C6HfTa4V [No. 164] / r2SCAN meta-GGA / ρ 12.93 g/cm3 / ⟨d_NN⟩ 2.208 angstrom / length of lattice vector a 3.148 angstrom / lattice constant c 15.34 angstrom / average distance from the Hf site to its 6 nearest neighbors 2.284 angstrom
MgMn3SeTe3 [No. 5] / r2SCAN meta-GGA / net magnetic moment μ 0.00 μ_B/atom
As2SSc3 [No. 164], +2.4% biaxial strain in the (0001) plane / rSCAN / density of states within about 0.2 eV of the Fermi energy 0.317 states/eV per atom
ordered Cd0.4Zn0.6Te [No. 160] / Stillinger-Weber (force field) / average volume per atom 30.5 Å3/atom
Lu2C3N6 [R-3c], +1.6% uniaxial strain along [1-100] / SG4 / one-third of the trace of the high-frequency dielectric tensor 3.856 / direction-averaged n(0) 1.964
Rh2NiAl3 [P4/mmm] / HSE06 hybrid DFT / average volume per atom 12.7 Å3/atom
MoNbSi6Ta [No. 3] / HSE06 hybrid DFT / E_form -0.54 eV per atom
A15 Nb3Te / WC / density of states within about 0.4 eV of the Fermi energy 0.530 states/eV per atom
Pb4ZnS4Se [R3m] / DFT (PBEsol) (remark: without LO-TO splitting) / ω_max(Γ) 242 cm^-1
ZnHg4SSeTe3 [Cm] / r2SCAN meta-GGA / average volume per atom 30.5 Å3/atom
K2MgSe4Zn2 [No. 12] / r2SCAN+D4 / one-third of the trace of the high-frequency dielectric tensor 4.747 / direction-averaged n(0) 2.179
ordered Hg0.2Cd0.8Se0.4Te0.6 [No. 160] / DFT-LDA (remark: doubtful: it includes the strain energy of another functional's geometry) / E_form -0.33 eV per atom
ordered HgSi0.25Ge0.75 [No. 160] / HSE06 hybrid DFT / average volume per atom 26.4 Å3/atom
NiAs-type AlAs, +1% uniaxial strain along [0001] / PET-OMat-S (machine-learned potential) / lowest q = 0 optical phonon frequency ν_opt (minus sign if imaginary) 136.6 cm^-1
Al4CuPtSc2 [No. 38] / PET-MAD-S 1.6 (machine-learned potential) (remark: without LO-TO splitting) / ω_max(Γ) 376 cm^-1
Rb2ZnH4 [I4/mmm] / HSE06 hybrid DFT (remark: without LO-TO splitting) / ω_max(Γ) 1082 cm^-1
4H-S2Sn / r2SCAN+D3(BJ) / length of lattice vector a 3.658 angstrom / lattice constant c 11.90 angstrom / ρ 4.403 g/cm3 / ⟨d_NN⟩ 2.569 angstrom / average distance from Sn to its 6 nearest neighbors 2.569 angstrom [expt.: a = 3.647, c = 11.811 Å (4-layer polytype); S2Sn (hexagonal, P-3m1): density 4.5 g/cm³]
Al2BiP [No. 122], +1.5% uniaxial strain along [001] / PET-OMat-S (machine-learned potential) / strain energy per atom 1.114 meV/atom / longitudinal stress in uniaxial tension (+) or compression (−) 0.896 GPa
CdMg2N2 [No. 139] / r2SCAN-L / density of states within about 0.2 eV of the Fermi energy 0.219 states/eV per atom
InN4Sc2Y [No. 160] / PET-OMat-S (machine-learned potential) / E_form -1.33 eV per atom
HfNa2O6W [No. 148] / DFT (PBEsol) (remark: doubtful: two programs disagree under PBEsol) / lowest q = 0 optical phonon frequency ν_opt (minus sign if imaginary) 22.66 cm^-1
CrTa2V3 [No. 166] / DFT (PBEsol) / average volume per atom 14.3 Å3/atom
ordered Sn0.2Si0.3Ge0.5 [No. 160] / AM05 (remark: doubtful: it includes the strain energy of another functional's geometry) / E_form 0.08 eV per atom
Rh5Ti [No. 65], +1% uniaxial strain along [001] / DFT (PBEsol) / lowest q = 0 optical phonon frequency ν_opt (minus sign if imaginary) 138.4 cm^-1
ordered CdS0.2Se0.4Te0.4 [No. 160] / PET-MAD-S 1.6 (machine-learned potential) / VRH shear modulus G 27.42 GPa / Hill Young's modulus E_H 71.32 GPa / isotropic Poisson ratio (VRH) 0.300 / polycrystalline longitudinal elastic wave velocity v_l 3.740 km s⁻¹ / polycrystalline transverse sound velocity 1.997 km s⁻¹ / elastic-constant Debye temperature T_D 229.2 K
LaO6SbZr [No. 149] / DFT (PBEsol) / bulk elastic modulus 134 GPa
GePdTe [No. 31] / r2SCAN meta-GGA / length of lattice vector a 3.919 angstrom / length of lattice vector b 5.264 angstrom / lattice constant c 6.346 angstrom / ρ 7.778 g/cm3 / ⟨d_NN⟩ 2.560 angstrom
Cs3KH4S4 [R3m] / HSE06 hybrid DFT / calculated E_g 4.10 eV
ordered In0.6Al0.4As0.2Sb0.8 [No. 160] / r2SCAN meta-GGA / average volume per atom 31.4 Å3/atom
C6VZr5 [No. 164] / DFT (PBEsol) / density of states within about 0.4 eV of the Fermi energy 0.276 states/eV per atom / VRH shear modulus G 170.4 GPa / Hill Young's modulus E_H 415.2 GPa / single-crystal elastic constant C11 465.1 GPa / single-crystal elastic constant C12 128.0 GPa / single-crystal elastic constant C13 142.9 GPa
ordered Al0.5Ga0.5N [No. 123] / PET-OMAD-S (machine-learned potential) / mixing energy relative to AlN and GaN in the Fm-3m structure 30.46 meV/atom
CaO / r2SCAN+D4 / one-third of the trace of the high-frequency dielectric tensor 3.525 / direction-averaged n(0) 1.877 / extraordinary minus ordinary refractive index 0.000 [expt.: electronic permittivity 3.3 (rock-salt), refractive index 1.8396 (cubic, single crystal, at 589 nm, 298 K)]